First-principles data

When SiSnO4 (space group P2_1/c, no. 14) is calculated with GGA-PBEsol, the lowest zone-center optical phonon frequency (negative if imaginary) is 137.1 cm-1, the mean phonon thermal conductivity κph at a temperature of 300 K is 12.26 W/m·K and the average lattice thermal conductivity of the isotopically pure crystal at 300 K is 12.51 W/m·K.
We ran HSE06 hybrid DFT on ZnPbF6 (space group R-3) (+3% uniaxial strain along [1-100], other dimensions held) and found that its lowest zone-center optical phonon frequency (negative if imaginary) is 77.21 cm-1.
When GeO2 (space group Pbca, no. 61) is calculated with r2SCAN meta-GGA, the lowest zone-center optical phonon frequency (negative if imaginary) is 130.8 cm-1, the average ε∞ is 3.935 and the orientationally averaged refractive index in the long-wavelength limit is 1.984. In experiments on GeO2 (P42/mnm), the electronic permittivity is 4.1 (in the basal plane). In experiments on GeO2 (amorphous), the refractive index is 1.571.
We ran GGA-PBEsol on BeZnSeTe (space group R3m, no. 160) (+4.5% uniaxial deformation along [1-100], cell otherwise fixed) and found that its lowest zone-center optical phonon frequency (negative if imaginary) is 61.35 cm-1.
We ran PET-OMAD-S (machine-learned potential) on MgZnSi (space group F-43m, no. 216) (lattice parameters set to MgZnGa values) and found that its lowest zone-center optical phonon frequency (negative if imaginary) is 216.0 cm-1.
When MoPd2 (space group Immm, no. 71) is calculated with GGA-PBEsol, the lowest zone-center optical phonon frequency (negative if imaginary) is 142.5 cm-1.
We ran HSE06 hybrid DFT on NbRu2Al (space group Fm-3m) (+1.5% biaxial strain in the (001) plane, other dimensions held) and found that its lowest zone-center optical phonon frequency (negative if imaginary) is 194.4 cm-1.
We ran HISS on VRu2Si (space group Fm-3m) (at 7.5 GPa) (remark: not the ground state) and found that its lowest zone-center optical phonon frequency (negative if imaginary) is 276.7 cm-1.
We ran GGA-PBEsol on BeHgS2 (space group Cm, no. 8) ((001)-plane biaxial strain: +1.5%, cell clamped out of plane) and found that its lowest zone-center optical phonon frequency (negative if imaginary) is 26.16 cm-1.
We ran r2SCAN meta-GGA on In3AlP4 (space group Pm, no. 6) and found that its lowest zone-center optical phonon frequency (negative if imaginary) is 55.63 cm-1.
When TiCrRu5Ir (space group Amm2, no. 38) (4 GPa) is calculated with GGA-PBEsol, the lowest zone-center optical phonon frequency (negative if imaginary) is 112.7 cm-1.
We ran GGA-PBEsol on Hf4AsGaN2 (space group P-6m2, no. 187) and found that its lowest zone-center optical phonon frequency (negative if imaginary) is 69.67 cm-1, its ρph(300 K) in the ab plane is 33.68 μΩ-cm, its ρph(300 K) along c is 66.50 μΩ-cm, its EPC constant λ is 0.458 and its electron mean free path (EMFP) at 300 K is 5.581 nm.
We ran MACE-MPA-0 (machine-learned potential) on Nb4Ag3 (space group P6/mmm, no. 191) and found that its lowest zone-center optical phonon frequency (negative if imaginary) is 65.35 cm-1.
When Rh2In2Sn (space group P-3m1, no. 164) is calculated with BLYP, the lowest zone-center optical phonon frequency (negative if imaginary) is 84.62 cm-1.
When In2GaAsSb2 (space group P3m1, no. 156) (-1.5% biaxial strain parallel to (0001)) is calculated with SG4, the lowest zone-center optical phonon frequency (negative if imaginary) is 19.52 cm-1.
When KBaSb (space group F-43m, no. 216) is calculated with GGA-PBEsol, the lowest zone-center optical phonon frequency (negative if imaginary) is 94.53 cm-1, the average ε∞ is 6.249, the orientationally averaged refractive index in the long-wavelength limit is 2.500 and the Δn (ne − no) is 0.000.